First-principles data

compound, space group, system, method, result, observed
Cd2Si2Sb3P, C2, -, DFT-r2SCAN, shear modulus 29 GPa; Young's modulus 73 GPa, -
NaGaTe2, "I4/mcm, No. 140", neutral vacant sodium site (VNa), DFT-r2SCAN, energy of a vacancy of the least electronegative element 2.15 eV; change of the net moment by a vacancy 0.00 μB, -
La5Si3, "C2/m, No. 12", -, DFT-r2SCAN, volume 30 Å³/atom, La5Si3 (I4/mcm): volume = 28.05 Å³/atom (diffraction)
V5Ge3, I4/mcm, compare: elements, DFT (LDA), computed band gap in LDA 0.00 eV, "band gap = 0 eV (metallic, no gap)"
ZrNbO4F, "Cc, No. 9", -, DFT-r2SCAN, density 4.92 g/cm³; energy above competing phases 99 meV/atom; cohesive energy 6.74 eV/atom, -
ScMgCo4B4, "Cmmm, No. 65", -, DFT-r2SCAN, computed band gap 0.0 eV, -
SrCu2GeS4, "P3_221, No. 154", -, DFT-r2SCAN, bulk modulus 65 GPa, -
Mg3ZnSe4, "Pmn2_1, No. 31", -, r2SCAN+rVV10, shear modulus 19 GPa; Young's modulus 50 GPa, -
Co2MnGa, "P4/mmm, No. 123", -, DFT-r2SCAN, density 8.75 g/cm³; energy above competing phases 45 meV/atom; cohesive energy 4.06 eV/atom; states at Fermi level 0.66 per eV per atom, -
Hf6Ni8Be15, Fm-3m, -, DFT-r2SCAN, bulk modulus 156 GPa, -
HfGe(011) surface, "Immm, No. 71", -, DFT-r2SCAN, surface energy 1.3 J/m2, -
W2MnB2(201) surface, "P4/mbm, No. 127", -, DFT-r2SCAN, adsorption energy of H by r2SCAN -0.92 eV; adsorption energy of N by r2SCAN -1.59 eV; adsorption energy of H less that of N by r2SCAN 0.667 eV, -
K2Ba8O8(O2), "P1, No. 1", -, r2SCAN+rVV10, volume 21 Å³/atom, -
Ta5Si3N(10-12) surface, "P6_3/mcm, No. 193", -, DFT-r2SCAN, surface energy 2.3 J/m2, -
K3Ta(O2)4, I-42m, (101) surface, r2SCAN+rVV10, semilocal electron affinity 0.46 eV; semilocal ionisation energy 4.43 eV, -
FeCo4Al3, "Im-3m, No. 229", -, DFT-r2SCAN, magnetic moment 0.6 μB/atom, -